Simulation summary

Calculations on Cs6InAs3 (space group P21/m) with DFT (PBE) yield a formation energy of -0.39 eV per atom.

Calculations on nickel trifluoride (NiF3) (space group R-3) (temperature: 800) with PET-OMat yield a mean linear thermal expansion from 300 K to 800 K in dynamics under a universal potential of 32.7 10⁻⁶/K and a largest less least expansion among the cell's axes, from 300 K to 800 K, in dynamics under a universal potential of 6.7 10⁻⁶/K.

Calculations on AgTa2F12 (space group P-1) with r²SCAN+rVV10 yield a density of 5.54 g/cm³, an energy above competing phases of -9 meV/atom and a cohesive energy of 5.10 eV/atom.

Calculations on CsRbO (space group Pnma) with hybrid DFT (HSE06) yield a calculated band gap of 1.89 eV.

Calculations on V2Mo2O11 (space group P-1) with r²SCAN+rVV10 yield a strongest infrared line of 170 cm⁻¹, a strength of the strongest infrared line of 7407 km/mol per formula unit, a strength per volume of all the infrared lines of 169.53 km/mol per Å³, a share of the strongest infrared line in the strength of all of 22 % and a highest vibration at Γ, without the longitudinal shift of 1011 cm⁻¹.

With HSE06, on r²SCAN+rVV10's cells, we obtain for CsSiI3 (space group R3m) a HSE06 gap's slope with pressure of -427.3 meV per GPa and a slope of the HSE06 band gap with the logarithm of the volume of 5.40 eV.

With hybrid DFT (HSE06), we obtain for tetragonal lanthanum oxyfluoride (space group P4/nmm) a magnetic moment of 0.00 μB per atom.

Calculations on Sr2NbMoO6 (space group I4/m) with hybrid DFT (HSE06) yield a volume of 12.9 Å³ per atom.

Calculations on NbMn2Co4Si (space group P4/mmm) with DFT (r2SCAN) yield a largest atomic moment of 3.37 μB, a magnetisation of 1.32 T, a size of the spin polarisation at Fermi level of 86 % and a lead of parallel spins over the best other order of 126.8 meV per magnetic atom.

Calculations on Li2RhF7 (space group Cccm) with DFT (PBE) yield a formation energy of -2.04 eV per atom.

Experimentally, CsTaCl6 (phase not stated) has a formation enthalpy of -1410 kJ/mol (single crystal, 298 K). Calculations on CsTaCl6 (space group R-3) with DFT (PBE) yield a formation energy of -1.63 eV per atom.

Calculations on LiMnPtSn (space group F-43m) with a learned potential, on a structure that the potential relaxed and DFT didn't yield a volume by a learned potential, on a structure that it relaxed and DFT didn't of 15.73 Å³ per atom, a formation energy by a learned potential, on a structure that it relaxed and DFT didn't of -0.583 eV per atom and an energy above rivals by a learned potential, on a structure that it relaxed and DFT didn't of -71 meV per atom.

With rev-vdW-DF2, we obtain for CsKO (space group R-3m) a calculated excess of a free layer's least direct gap over its band gap of 0.34 eV, a depth of a free layer's highest filled level below the vacuum's of 2.05 eV, a step in the vacuum level across a free layer of 0.00 eV, a calculated excess of a free layer's band gap over the crystal's of -0.53 eV and a net moment of a free layer of 0 μB per nm².

With HSEsol, we obtain for Sr3AsN (space group Pnma) a calculated band gap of 1.60 eV.

Experiment gives SrCoO3 (Pm-3m) a volume of 11.23 Å³/atom (diffraction). Calculations on strontium cobaltite (SrCoO3) (space group I4/mmm) with r²SCAN+U yield a volume of 11.3 Å³ per atom.

Calculations on AgFe(SO4)2 (space group C2/m) with DFT (r2SCAN) yield a largest atomic moment of 3.93 μB, a magnetisation of 0.00 T and a lead of parallel spins over the best other order of -17 meV per magnetic atom.